First-principles data

crystal	space group	system	method	remark	result	expt.
α-vanadium pentoxide	Pmmn	-	DFT-HSE06	-	computed widest gap near the Fermi level 3.417 eV; computed gap between filled and empty levels 3.417 eV	optical gap 2.24 eV (orthorhombic layered (Pmmn), optical transmission)
Cd4Sn3GeAs8	I-4m2	-	DFT-PBEsol	-	energy of mixing from CdGeAs2 and CdSnAs2 in the P-4m2 structure 4.331 meV/atom	-
CaCuAs	P31m	neutral Ca vacancy defect (VCa), 27-atom cell, from the pure elements	vdW-DF-C09	doubtful: it includes the strain energy of another functional's geometry	formation energy 3.97 eV	-
Sc3Ge2	R-3	-	BEEF-vdW	-	density of states within about 0.4 eV of the Fermi level 0.760 states/eV per atom	-
Pt7PdGe3Si5	Pm	neutral Pt vacancy defect (VPt) (next to 1 Ge, 4 Pt and 5 Si), 32-atom cell, from the pure elements	MACE-MPA-0 (machine-learned potential)	-	formation energy 1.78 eV	-
Ti3Ga	Pmmn	(100) surface, 6.9 Å film	r2SCAN+rVV10	-	density of states within about 0.2 eV of the Fermi level 1.251 states/eV per atom	-
Y3GaN	R-3m	-	DFT-r2SCAN	-	lattice constant a 6.699 Å; lattice constant c 8.203 Å	-
MgPtIn4	I4/mcm	-	DFT-PBEsol	-	formation energy -0.31 eV per atom	-